Within rev-vdW-DF2, CsCl-type AlRu is found to have a volume of 13 Å³ per atom. Experiment gives it a volume of 13.39 Å³/atom (diffraction).

Pd (Fm-3m) was studied in rev-vdW-DF2, where its volume equals 15 Å³ per atom. When it is measured, the volume is 14.75 Å³/atom (diffraction).

Within rev-vdW-DF2, hexagonal Ta5N6 (P6_3/mcm) is found to have a volume of 11 Å³ per atom. Experimentally, it has a volume of 10.92 Å³/atom (diffraction).

Ti2P (P-62m) was studied in rev-vdW-DF2, where its volume equals 15 Å³ per atom.

monoclinic Al45V7 (C2/m) was studied in rev-vdW-DF2, where its volume equals 16 Å³ per atom.

Within rev-vdW-DF2, 3R-ZrCl2 is found to have a volume of 21 Å³ per atom. In the lab, ZrCl2 (R3m) shows a volume of 21.33 Å³/atom (diffraction).

A15 AlV3 was studied in rev-vdW-DF2 (remark: has imaginary modes), where its volume equals 14 Å³ per atom.

Within rev-vdW-DF2, MnP-type PtSi is found to have a volume of 15 Å³ per atom. In the lab, it shows a volume of 14.95 Å³/atom (diffraction).